With PBEsol, we obtain for BeCd2S3 (P3m1) an average volume per atom of 21 Å3/atom.
Calculations on Ga3Al2P4Bi (R3m, rhombohedral) with r2SCAN+rVV10 yield an average volume per atom of 22 Å3/atom.
With r2SCAN, we obtain for CaMgSn (P4/nmm, tetragonal) an average volume per atom of 27 Å3/atom. Experiment gives CaMgSn (Pnma) a volume of 26.68 Å³/atom (diffraction).
With r2SCAN+D4+SOC, we obtain for Cs2ZnF4 (I4/mmm) an average volume per atom of 19 Å3/atom.
Calculations on Ti5Pd (Cmmm, orthorhombic) (+2% uniaxial strain along [100]) with PBEsol yield an average volume per atom of 16 Å3/atom.
With HSE06, we obtain for La6AsP3Se2 (C2) an average volume per atom of 28 Å3/atom.
Calculations on TaCo2Al (Fm-3m) (-2.25% biaxial strain in the (001) plane) with r2SCAN yield an average volume per atom of 13 Å3/atom.
With LDA, we obtain for Ba2HfTiRh2P4 (C222, orthorhombic) an average volume per atom of 20 Å3/atom.
Calculations on γ-CsPbI3 (Pnma) (-0.5% biaxial strain in the (001) plane) with PBEsol yield an average volume per atom of 43 Å3/atom. As measured, unstrained CsPbI3 (Pnma) has a volume of 44.39 Å³/atom (293 K, diffraction).
With PBEsol, we obtain for RhPdZnIn (Cmm2, orthorhombic) an average volume per atom of 15 Å3/atom.
Calculations on rhombohedral lanthanum iron oxide (R-3c, rhombohedral) with r2SCAN yield an average volume per atom of 12 Å3/atom. Measurements on LaFeO3 (Pnma) find a volume of 12.14 Å³/atom (275 K, diffraction).
Calculations on In3Al4P4Sb3 (R3m, rhombohedral) with r2SCAN yield an average volume per atom of 26 Å3/atom.
Calculations on Cu2HgTiS4 (I-42m, tetragonal) with PET-MAD-S 1.6 (machine-learned potential) yield an average volume per atom of 20 Å3/atom.
With PBEsol, we obtain for SrRh3Zn2 (P6/mmm, hexagonal) an average volume per atom of 17 Å3/atom.
Calculations on CdIn4P4S (R3m, rhombohedral) with LDA yield an average volume per atom of 25 Å3/atom.
With PET-OMat-S+D3(BJ) (machine-learned potential), we obtain for Ga8P3As4Sb (Pm, monoclinic) an average volume per atom of 23 Å3/atom.